Simulation summary

At the AM05 level, orthorhombic TiWCu$_6$ (Pmm2) shows a density of states within about 0.2 eV of the Fermi level of 0.395 states/eV per atom. At the DFT-PBEsol level, monoclinic Si (C2/m) (under uniaxial strain of +3.6% in the [100] direction) (remark: doubtful: the gap is so narrow that the bands may be inverted) shows an electron effective mass of 0.26 m_e. Experiment gives unstrained Si (phase not stated) an electron mass of 0.19 m_e (smallest effective mass). At the DFT-r2SCAN level, monoclinic CdIn$_2$Te$_4$ (C2) shows a lattice constant a of 9.006 Å, a lattice constant b of 12.56 Å, a lattice constant c of 6.368 Å, a density of 5.557 g/cm³ and a mean distance to the nearest neighbour of 2.822 Å. Measurements on CdIn2Te4 (tetragonal, I-4) find a density of 5.88 g/cm³. At the DFT-PBEsol level, ScPb2TaO6 (Amm2) shows a bulk modulus of 120 GPa. At the PBE0 level, rhombohedral GaAlO$_3$ (R-3) (remark: doubtful: it includes the strain energy of another functional's geometry) shows an energy relative to the R3c order of 12.43 meV/atom. At the DFT-PBEsol level, trigonal Zr$_3$Mo$_2$WN$_6$ (P3m1) shows a density of 9.329 g/cm³, a mean distance to the nearest neighbour of 2.204 Å, a lattice constant a of 2.945 Å, a lattice constant c of 17.38 Å and a mean distance from the W site to its 6 nearest neighbours of 2.175 Å. According to LAK, tetragonal BaCaZr$_2$O$_6$ (P4/mmm) has a calculated smallest direct gap of 4.298 eV. According to PET-OMat-S+D3(BJ) (machine-learned potential), rhombohedral In$_4$AlP$_5$ (R3m) (under uniaxial strain of -1% in the [0001] direction) has an energy relative to the unstrained cell of 0.898 meV/atom and a uniaxial stress, positive in tension of -1.155 GPa. At the DFT (LDA) level, SnSiO4 (Cmmm) (+2.25% shear strain between [001] and [010]) shows a calculated smallest direct gap of 2.407 eV. At the DFT-PBE level, TaNb2C3 (Cmmm) (remark: doubtful: it includes the strain energy of another functional's geometry) shows a formation energy of -0.63 eV/atom. According to DFT (LDA), rhombohedral Ti$_3$Nb$_2$N$_5$ (R-3m) (pressure: 6 GPa) has a change in volume of -1.740 %. At the PET-MAD-S 1.6 (machine-learned potential) level, Nb4AsP3 (Cm) (+1.6% biaxial strain in the (100) plane, other dimensions held) shows an energy relative to the unstrained cell of 10.66 meV/atom and a mean in-plane stress, positive in tension of 6.271 GPa. At the DFT-PBEsol level, rock-salt NaF (Fm-3m) shows a static dielectric constant of 5.3. Measurements on it find a static permittivity of 4.9 (NaCl type). At the DFT-PBE level, tetragonal Ag$_2$TlSe$_2$ (I4/mmm) (remark: doubtful: it includes the strain energy of another functional's geometry) shows a formation energy of -0.13 eV/atom. At the DFT-r2SCAN level, rhombohedral B$_2$NP (R3m) (ε$_{biax}$ = +1% in the (0001) plane) shows a calculated smallest direct gap of 1.471 eV. According to DFT-r2SCAN, a sheet of FeSe (remark: doubtful) has a density of states within about 0.2 eV of the Fermi level of 0.658 states/eV per atom. According to SevenNet-0 (machine-learned potential), trigonal ZnGe$_2$SnO$_5$ (P3m1) (remark: doubtful: it includes the strain energy of another functional's geometry) has a formation energy of -1.18 eV/atom. At the PET-MAD-S 1.6 (machine-learned potential) level, hexagonal W$_4$MoN$_5$ (P-6m2) shows a bulk modulus of 333 GPa. At the optB88-vdW level, monoclinic KH$_2$PO$_3$S (Cm) shows a volume of 13.9 Å³/atom. When it is measured, the volume is 14.40 Å³/atom (293 K, diffraction). According to PET-MAD-S 1.6 (machine-learned potential), TiW (Cmmm) (+3.6% uniaxial strain along [001], other dimensions held) (remark: without LO-TO splitting) has a highest zone-center phonon of 213 cm-1. At the HSE06@PBE level, InGa5N6 (Cm) shows a calculated band gap of 2.42 eV. According to DFT-PBEsol, PtNi3GeSi3 (Pm) (+2% uniaxial strain along [100]) has a volume of 13.0 Å³/atom. According to DFT-PBEsol, HfSiC2 (R3m) (remark: doubtful) has a static dielectric constant of 17.2. At the rSCAN level, zinc-blende GaN (F-43m) shows a volume of 11.7 Å³/atom. Experiment gives GaN (P63mc) a volume of 11.52 Å³/atom (diffraction). At the PET-MAD-S 1.6 (machine-learned potential) level, tetragonal Cr$_2$In (I4/mmm) (under +1.8% shear between [100] and [001]) shows an energy relative to the unstrained cell of 0.559 meV/atom and a shear stress of 0.700 GPa. At the DFT-PBEsol level, hexagonal Hf$_2$N$_2$S (P6$_3$/mmc) (ε$_{biax}$ = -3% in the (0001) plane) shows a strain normal to the (0001) plane of 2.380 %. According to MACE-MPA-0 (machine-learned potential), rhombohedral Mg$_2$Cu$_3$O$_5$ (R3m) has a bulk modulus of 119 GPa. According to DFT-PBEsol, tetragonal Ba$_2$S$_3$ (I4$_1$md) (+4.5% [001] uniaxial strain, lateral dimensions fixed) has a hole mass (harmonic mean over directions) of 1.292 m_e, an energy relative to the unstrained cell of 12.36 meV/atom and a uniaxial stress, positive in tension of 3.056 GPa. At the MACE-MPA-0 (machine-learned potential) level, rock-salt SnSb (Fm-3m) (under uniaxial strain of -1% in the [111] direction) shows an energy relative to the unstrained cell of 0.293 meV/atom and a uniaxial stress, positive in tension of -0.315 GPa. At the optB88-vdW level, hexagonal SnNbTe$_4$ (P-6m2) shows a volume of 31.3 Å³/atom. At the PW91 level, orthorhombic ZrSi$_2$O$_6$ (C222) shows an electron effective mass of 0.68 m_e. At the DFT-PBEsol level, chalcopyrite AgGaSe$_2$ (I-42d) shows a volume of 24.3 Å³/atom. When AgGaSe2 (I-42d) is measured, the volume is 24.42 Å³/atom (diffraction).